{"formula": "rhombohedral BaOsF6", "sg": "#148", "xc": "DFT-PBEsol", "magnetization M [Bohr magnetons per atom]": 0.25}
{"formula": "cubic Zn2TiO4", "sg": "#227", "case": "neutral Ti antisite on the Zn site, 28-atom cell, from the pure elements", "xc": "DFT-PBEsol", "E_form [eV]": -1.64}
{"formula": "TiTaW2", "sg": "P4mm", "xc": "DFT-r2SCAN", "electronic density of states near the Fermi level (within about 0.4 eV) [states/eV per atom]": 1.054}
{"formula": "AlB2-type TaB2", "sg": "#191", "xc": "MS2", "mean atomic volume [Å³ per atom]": 9.1, "experimental value": "volume 8.98 Å³/atom (diffraction)"}
{"formula": "monoclinic CsMgInAs2(010) surface", "sg": "#12", "case": "8.8 Å film", "xc": "N12-SX", "EA [eV]": 2.56}
{"formula": "tetragonal SrPd4Si4(100) surface", "sg": "#87", "case": "8.3 Å film", "xc": "optB86b-vdW", "work function φ [eV]": 4.33}
{"formula": "trigonal In2GaAs2Sb", "sg": "#164", "xc": "PET-OMat-S (machine-learned potential)", "G_Hill [GPa]": 16.84, "Hill-averaged Young's modulus [GPa]": 45.85, "second-order elastic constant C11 [GPa]": 76.64, "second-order elastic constant C12 [GPa]": 50.72, "second-order elastic constant C13 [GPa]": 42.00, "second-order elastic constant C33 [GPa]": 73.60}
{"formula": "cubic ScNi4Cu", "sg": "#216", "case": "neutral Ni vacancy, 24-atom cell, from the pure elements", "xc": "DFT-HSE06", "remark": "doubtful: it includes the strain energy of another functional's geometry", "E_form [eV]": -0.81}